Calculated properties

trigonal Si2CGe (space group P3m1), at p = 12 GPa
functional: DFT (r2SCAN)
near-Fermi-level density of states (DOS, window half-width ≈ 0.2 eV): 0.178 states/eV per atom

CsCl-type RhMg (space group Pm-3m)
functional: vdW-DF-C09
V/N: 14.8 Å3/atom
experiment: volume = 14.88 Å³/atom (diffraction)

Cu2Sb (space group P4/nmm)
functional: LAK
remark: doubtful: it includes the strain energy of another functional's geometry
formation energy from the elements: 0.06 eV per atom
experiment: formation enthalpy = -11.7 kJ/mol (298 K)

BaReH9 (space group P63/mmc), on the lattice of SrReH9
functional: DFT (r2SCAN)
calculated energy gap: 4.11 eV

Ge3Si5C4 (space group P3m1), at 3 GPa
functional: DFT (LDA)
remark: doubtful: the k-mesh, or the interpolation on it, may be too coarse
near-Fermi-level density of states (DOS, window half-width ≈ 0.4 eV): 0.243 states/eV per atom

tetragonal Cs2LiAsI6 (space group P4/mmm), +3% biaxial strain parallel to (001), zero out-of-plane strain
functional: DFT-PBEsol
avg. NN distance rNN: 3.093 angstrom
min. Li–1NN distance: 2.937 angstrom
longest Li–X distance (X = first-shell neighbor): 3.174 angstrom

orthorhombic VW3 (space group Cmmm), +2.4% biaxial strain parallel to (010), zero out-of-plane strain
functional: AM05
near-Fermi-level density of states (DOS, window half-width ≈ 0.2 eV): 0.509 states/eV per atom
avg. Fermi velocity vF: 5.613 10⁵ m/s
energy relative to the unstrained structure: 33.93 meV/atom
average in-plane normal stress (+ tensile, − compressive): 14.16 GPa

B1-MoN
functional: DFT-PBE
V/N: 10.2 Å3/atom
experiment: MoN (P63mc): volume = 10.01 Å³/atom (diffraction)